## Pb4CdSTe4 [R-3m, #166]
DFT (LDA) results
calculated band gap: 0.46 eV

## (101)-oriented Co5BSi2 surface [I4/mcm, #140], 3.8 Å slab
DFT-r2SCAN results
calculated band gap: 0.00 eV

## BeZnTe2 [Cm, #8]
evGW0@r2SCAN results
calculated band gap: 2.71 eV

## (100)-oriented MgSnP surface [P4/nmm, #129], 4.4 Å slab
DFT-PBEsol results
calculated band gap: 0.00 eV

## (100)-oriented TaNi4Ga surface [C2/m, #12], 4.2 Å slab
DFT-PBEsol results
calculated band gap: 0.00 eV

## ScIn3Ga4O12 [C2/m, #12]
HISS+SOC results
calculated band gap: 4.69 eV

## Hf8ZrTi3N4 [C2/m]
DFT-r2SCAN results
calculated band gap: 0.00 eV

## (110)-oriented Sc2Zr2Ag surface [I4/mmm, #139], 9.0 Å slab
DFT-HSE06 results
calculated band gap: 0.00 eV

## B-Ta2O5 [C2/c, #15]
DFT-PBEsol results
calculated band gap: 3.10 eV
experimental value: Ta2O5 (Amm2): band gap = 4.0 eV (powder, diffuse reflectance)

## Y3C [R-3m, #166]
optB88-vdW results
calculated band gap: 0.00 eV

## Ta4NbW [P4/mmm, #123]
r2SCAN-L results
calculated band gap: 0.00 eV

## NiAu2Zn, (110) thin film, roughly 8 Å in thickness, outermost Au sites occupied by Pd
DFT-HSE06 results
calculated band gap: 0.00 eV

## CoPt [I4_1/amd, #141]
DFT-r2SCAN results
calculated band gap: 0.00 eV
experimental value: CoPt (phase not stated): band gap = 0 eV (metallic, no gap)

## HfTi2Fe3Ir3Ga3 [Imm2, #44]
DFT-PBEsol results
calculated band gap: 0.00 eV

## Rh4PtGa5 [P4/mmm], (101) surface, 8.6 Å film
DFT-HSE06 results
calculated band gap: 0.00 eV

## MgHg2ZnTe4 [R3m], (11-20) surface, 11.3 Å film
DFT-PBEsol results
calculated band gap: 0.97 eV

## MgLaIrGe2, (100) film, about 12 Å thick, with Y for the outermost La
HISS results
calculated band gap: 0.00 eV

## alpha-LiAlSi2O6
HISS results
calculated band gap: 8.71 eV

## (100)-oriented HfTaNb surface [I4mm, #107], 8.4 Å slab
HISS results
calculated band gap: 0.00 eV

## FeCo3Pd2 [P3m1, #156]
HSEsol results
calculated band gap: 0.00 eV

## (110)-oriented SrInP surface [P4/nmm, #129], 9.1 Å slab
DFT-HSE06 results
calculated band gap: 0.00 eV

## (100)-oriented ordered ZnS0.6Se0.4 surface [Imm2, #44], 7.7 Å slab
DFT (LDA) results
calculated band gap: 2.13 eV

## (110)-oriented Ca2Bi3 surface [C2/m, #12], 12.0 Å slab
DFT-HSE06 results
calculated band gap: 0.00 eV

## YAu [Cmcm], (100) surface, 11.1 Å film
DFT-PBEsol results
calculated band gap: 0.00 eV